Simulation summary

formula & symmetry & system & theory & result \\
\hline
CaSnN2 & R-3m & - & a hybrid's calculation of manganese's light (HSE06 ΔSCF on r2SCAN+U's structure, scaled to measurement) & emission energy Eem of Mn²⁺ 1.75 eV \\
Ti12(PO4)N12 & I-43m, #217 & face: (1 0 0) & r2SCAN & average surface energy γ_avg of the Wulff particle 1.05 J m⁻²; flatness of the Wulff polyhedron 1; elongation of the equilibrium crystal habit 1; formation energy of a 5-nanometer particle -1.896 eV/atom \\
Fe2W4O11Te2 & Cmmm, #65 & - & r2SCAN & volume per atom 16.1 Å3/atom \\
Tl23Cu8MoIBr47 & P1 & - & r2SCAN+U+rVV10 & G-modulus 8 GPa; E 23 GPa \\